compound, symmetry, system, method, remark, highest Γ-point phonon frequency [cm⁻¹], measured
Na2HgCl2Br2, C2, -, PET-OMAD-S+D3(BJ) (machine-learned potential), without LO-TO splitting, 220, -
GeInSbSe, P3m1, -, rev-vdW-DF2, without LO-TO splitting, 243, -
CsSbSTe, R3m, -, r2SCAN, without LO-TO splitting, 210, -
Mo2GaC MAX phase, P63/mmc, +2% biaxial (0001) strain at constant perpendicular cell length, MACE-MPA-0 (machine-learned potential), without LO-TO splitting, 384, -
chalcopyrite CuInSe2, I-42d, -1.6% uniaxial strain along [110], r2SCAN, without LO-TO splitting, 214, unstrained CuInSe2 (I-42d): highest zone-centre phonon 212 cm⁻¹ (unpolarised far-infrared reflectivity)
BaV2O6, Pbam, keeping the BaNb2O6 lattice, PBEsol, without LO-TO splitting, 884, -
τ-MnAl, -, -, BEEF-vdW, without LO-TO splitting, 330, -
Hg5ZnS5Te, Cm, -, PBEsol, without LO-TO splitting, 369, -